Calculated properties

AgInGeS4 [I-4], Pb substituting for In, 1 in 5 by TM → total spin magnetic moment of the cell 0.995 Bohr magnetons, largest local spin magnetic moment μ$_{spin}$ 0.118 Bohr magnetons
L21 TaCo$_{2}$Al by HSEsol → total spin magnetic moment of the cell 16 Bohr magnetons, largest local spin magnetic moment μ$_{spin}$ 1.348 Bohr magnetons [lab value: ordered moment = 0.75 μB (for Co)]
Hg$_{7}$Se$_{2}$Te$_{5}$ [P1], mercury-site vanadium (site 5 of 7), 1 in 14 by r²SCAN+D3(BJ)-ATM (remark: doubtful: the moment doesn't fit the electron count, so bands are partly filled on this k-mesh) → total spin magnetic moment of the cell 2.889 Bohr magnetons, largest local spin magnetic moment μ$_{spin}$ 2.411 Bohr magnetons
Mg2PN3 [Cmc21], Se substituting for N (next to 2 P), 1 in 18 by DFT-PBEsol → total spin magnetic moment of the cell 1 Bohr magnetons, largest local spin magnetic moment μ$_{spin}$ 0.081 Bohr magnetons